Calculated properties

r2SCAN meta-GGA gives LiBe$_4$Zn in F-43m a magnetization M of 0.00 μB per atom.
r2SCAN meta-GGA predicts that YBeAl in P6$_3$/mmc has an atomic volume of 19.1 Å^3/atom.
DD-RSH-CAM with spin-orbit coupling gives HgCdS2 in I-42d a calculated energy by which the lowest direct gap exceeds the band gap with the DD-RSH-CAM functional of 0.00 eV.
r2SCAN meta-GGA predicts that LaFeNi$_8$Zn$_4$ in I4/mcm has a calculated VBM–CBM gap of 0.00 eV.
r²SCAN+U predicts that NiCrF$_6$ in Fm-3m has a magnetization M of 0.50 μB per atom.
DFT (PBE) gives Lu$_2$NCl$_3$ in C2/c a calculated VBM–CBM gap of 3.56 eV.
DFT (PBE) predicts that PbBeSiO4 in Cc has an E$_f$ of -2.33 eV/atom.
r²SCAN+U gives La$_2$NiMnO$_6$ (lanthanum nickel manganite) in P2$_1$/c a calculated density of 6.93 g cm⁻³ and a formation energy with respect to competing phases of -49 meV atom⁻¹.
r2SCAN meta-GGA predicts that AuCu3-type TmPt$_3$ (element: H) has an average binding energy per inserted H atom of -0.07 eV.
r2SCAN meta-GGA gives Ti$_2$CoGa in Fm-3m a calculated density of 6.41 g cm⁻³, a formation energy with respect to competing phases of 36 meV atom⁻¹, a cohesive energy per atom of 4.68 eV/atom and a Fermi-level density of states of 0.19 per eV per atom.
r²SCAN+D3 gives La$_2$RhBr$_2$ in R-3m an atomic volume of 31.0 Å^3/atom.
r2SCAN meta-GGA predicts that VFeCoBe in R-3m has a magnetization M of 0.00 μB per atom.
evGW0 from PBE predicts that Mg3CdS4 in Cmmm has an E$_g$^dir (evGW₀) of 3.13 eV.
optB86b-vdW predicts that LiSnN in P63mc has an E$_f$ of -0.28 eV/atom.
r²SCAN+rVV10 gives ReCl$_4$ (rhenium tetrachloride) in Cmce a maximum local moment m$_{max}$ of 1.55 μB, a magnetisation μ$_{0M}$ of 0.00 T and an energy of the lowest non-ferromagnetic order relative to the ferromagnetic state of -86 meV per magnetic atom.
Experiment gives RbAuS (Cmcm) a volume of 29.63 Å³/atom (diffraction). r²SCAN+rVV10 predicts that RbAuS in C2/c has an atomic volume of 33.6 Å^3/atom.
r2SCAN meta-GGA gives YCuZnAs2 in P3m1 a calculated VBM–CBM gap of 0.20 eV.
r²SCAN+U gives FeAuF$_6$ in I4/m a maximum local moment m$_{max}$ of 3.96 μB, a magnetisation μ$_{0M}$ of 0.29 T and an energy of the lowest non-ferromagnetic order relative to the ferromagnetic state of 87 meV per magnetic atom.
r2SCAN meta-GGA predicts that Mo3Te4 in R-3 has an E$_f$ of -0.30 eV/atom.
DFT (PBE) gives Cs$_2$Li$_3$GaO$_4$ in Ibam a magnetization M of 0.00 μB per atom.
r2SCAN meta-GGA predicts that Hg$_3$WO$_6$ in R-3 has an E$_f$ of -1.00 eV/atom.
Experiment gives LuAgTe2 (P3m1) a density of 8.06 g/cm³ (trigonal, CuScS2 type, X-ray). vdW-DF-cx gives LuAgTe$_2$ in P3m1 a calculated density of 7.46 g cm⁻³ and a formation energy with respect to competing phases of 56 meV atom⁻¹.
PBEsol+DMFT at 600 K gives Na$_4$NiSbO$_6$ in C2 (double counting: following, kelvin: 600) a share of the density of states projected onto magnetic ions at the poorer edge of that gap of 0.0 %.
DFT (PBE) predicts that SbBO$_3$ in C2 has a magnetization M of 0.00 μB per atom.